Calculated properties

Hf2BiAs (R-3m)
functional: PET-MAD-S 1.6 (machine-learned potential)
G_H: 42.28 GPa
E_Hill: 111.0 GPa
elastic tensor component C11: 148.5 GPa
elastic tensor component C12: 58.27 GPa
elastic tensor component C13: 81.95 GPa
elastic tensor component C33: 152.5 GPa

ordered In0.375Ga0.5Al0.125As (Pm, monoclinic)
functional: evGW0@r²SCAN
theoretical energy band gap: 0.82 eV

TaFeTe2 (P3m1, trigonal), magnetic ordering: UUD
functional: r²SCAN+D3(BJ)
remark: doubtful
relative energy ΔE (FM start = 0): -32.80 meV per Fe atom

fluorite-type MgH2
functional: PBEsol
mean atomic volume: 8.8 Å³ per atom
experiment: MgH2 (P42/mnm): volume 10.27 Å³/atom (diffraction)

MnAgGa2Te4 (I-42m, tetragonal)
functional: PBEsol
elastic tensor component C13: 37.06 GPa
elastic tensor component C33: 50.72 GPa
elastic tensor component C44: 20.69 GPa
largest on-site spin moment: 3.908 μB
ν_VRH: 0.379
isotropic aggregate V_P: 3.146 km s⁻¹

CoAlSn (Pnma), on the lattice of CoAlGe
functional: vdW-DF-C09
near-Fermi-level density of states (DOS, window half-width ≈ 0.4 eV): 0.498 states/eV per atom

CsCl-type PdIn, biaxially strained by +2.4% in the (110) plane
functional: r²SCAN
ρ: 10.25 g/cc
average nearest-neighbour interatomic distance: 2.812 angstrom
distance from indium to the closest atom in its first coordination shell: 2.812 angstrom
maximum distance from In to its first-shell neighbors: 2.901 angstrom
relative change in the (110) interplanar spacing: -2.399 %

ZrHfSnSe6 (P3m1, trigonal)
functional: PBEsol0
theoretical minimum direct energy gap: 2.347 eV

SnZr2S3Se3 (R3, rhombohedral)
functional: HSE06+D3(BJ)
remark: doubtful: it includes the strain energy of another functional's geometry
E_f: -1.23 eV/atom

ordered Hg0.75Zn0.25S (Amm2, orthorhombic), Imm2 ordering
functional: PET-OMat-S (machine-learned potential)
mean atomic volume: 25.1 Å³ per atom

FePt2Ni (P4/mmm, tetragonal), biaxially strained by +1.5% in the (001) plane
functional: LDA
near-Fermi-level density of states (DOS, window half-width ≈ 0.2 eV): 0.940 states/eV per atom
Fermi-surface average of v_F: 2.997 10⁵ m/s
spin polarization near the Fermi level: -56.35 %
largest on-site spin moment: 3.081 μB

MgBeZn4Se6 (P3m1, trigonal)
functional: PBEsol
hole effective mass (harmonic mean over directions): 0.316 mₑ

Ti4Co (Ibam, orthorhombic)
functional: MACE-MPA-0 (machine-learned potential)
compression modulus: 109 GPa

MnCo2Ni (P4/mmm, tetragonal)
functional: PBEsol
remark: not the ground state; doubtful; without LO-TO splitting
highest phonon wavenumber at q = 0 (without LO–TO splitting): 293 cm^-1

Cu5Co2Ni5 (C2/m, monoclinic)
functional: HSE06
net magnetization: 0.65 μB per atom

Zr2CrAg (P4/mmm, tetragonal)
functional: r²SCAN
mean atomic volume: 18.6 Å³ per atom

Mg3Ga2P4 (C2/c, monoclinic), under an applied pressure of 6 GPa
functional: PBEsol
mean atomic volume: 18.0 Å³ per atom

hexagonal Ni3N, biaxially strained by +3% in the (10-10) plane
functional: PBEsol
mean atomic volume: 9.8 Å³ per atom

La2Y3PdPt (P-1, triclinic), biaxially strained by +1.5% in the (001) plane
functional: r²SCAN
mean atomic volume: 28.9 Å³ per atom

CaPb3Ge2O8 (C2, monoclinic), uniaxially strained by -0.5% along [010]
functional: PBEsol
mean atomic volume: 15.0 Å³ per atom

Ni3Cd (I4/mmm, tetragonal)
functional: r²SCAN
elastic tensor component C12: 148.1 GPa
elastic tensor component C13: 142.7 GPa
elastic tensor component C33: 209.9 GPa
elastic tensor component C44: 75.27 GPa
largest on-site spin moment: 0.675 μB
ν_VRH: 0.354

Nb2Co2GaP (I-42d, tetragonal)
functional: PBEsol
hole effective mass (harmonic mean over directions): 0.333 mₑ

Rb3NiH6 (Fm-3m, cubic)
functional: r²SCAN
E_f: -0.17 eV/atom

Li3NpSe4 (Fmmm, orthorhombic)
functional: PBEsol+SOC
net magnetization: 0.21 μB per atom

WSSe (Pm, monoclinic)
functional: r²SCAN+D3(BJ)
effective mass of electrons: 0.49 mₑ

BaSiO3 (R-3m)
functional: HSE03
theoretical energy band gap: 5.11 eV

Co2PdFe4 (I4mm, tetragonal), biaxially strained by -1.6% in the (110) plane
functional: EAM (force field)
mean atomic volume: 11.6 Å³ per atom

YTiNbIr2 (I-4m2, tetragonal)
functional: PBEsol
E_f: -0.67 eV/atom

Hf2TiNi4Ge4 (Immm, orthorhombic), uniaxially strained by +0.8% along [010]
functional: r²SCAN
maximum distance from Ge to its first-shell neighbors: 2.838 angstrom
average Poisson strain: -0.212 %

Mn5CuGe2 (Amm2, orthorhombic), uniaxially strained by -2% along [010]
functional: PBEsol
theoretical energy band gap: 0.00 eV

BiNbO4 (I4_1/amd, tetragonal)
functional: DSH
theoretical energy band gap: 4.59 eV
experiment: BiNbO4 (Pnna): band gap 3.08 eV (powder, diffuse reflectance)

ordered In0.5Al0.5P0.5Sb0.5 (P222_1, orthorhombic)
functional: PBEsol
G_H: 29.30 GPa
E_Hill: 75.51 GPa
ν_VRH: 0.288
empirical-model Hv: 4.425 GPa
isotropic aggregate V_P: 4.663 km s⁻¹